Computed values

NaRh3B (space group P6/mmm) by hybrid DFT (HSE06) → computed energy band gap 0.00 eV
Be4Br6ICl (space group P1) by RS-DDH → computed energy band gap 7.61 eV
18R-ZnS by hybrid DFT (HSE06) → computed energy band gap 3.50 eV; vs experimental value: ZnS (β, F-43m): band gap = 3.54 eV (300 K)
LaPtZn (space group P-6m2) by DFT (PBEsol) → computed energy band gap 0.00 eV
bcc Cu by DFT (PBEsol) → computed energy band gap 0.00 eV; vs experimental value: Cu (Fm-3m): band gap = 0 eV (a metal, no gap)
Sr2CuO4 (space group I4/mmm) by MS-PBEl → computed energy band gap 0.00 eV
Cu4TiTe4 (space group I-42m), pressure: 8 GPa by TASK → computed energy band gap 1.08 eV
NbSiP (space group P4/nmm) by MS1 → computed energy band gap 0.00 eV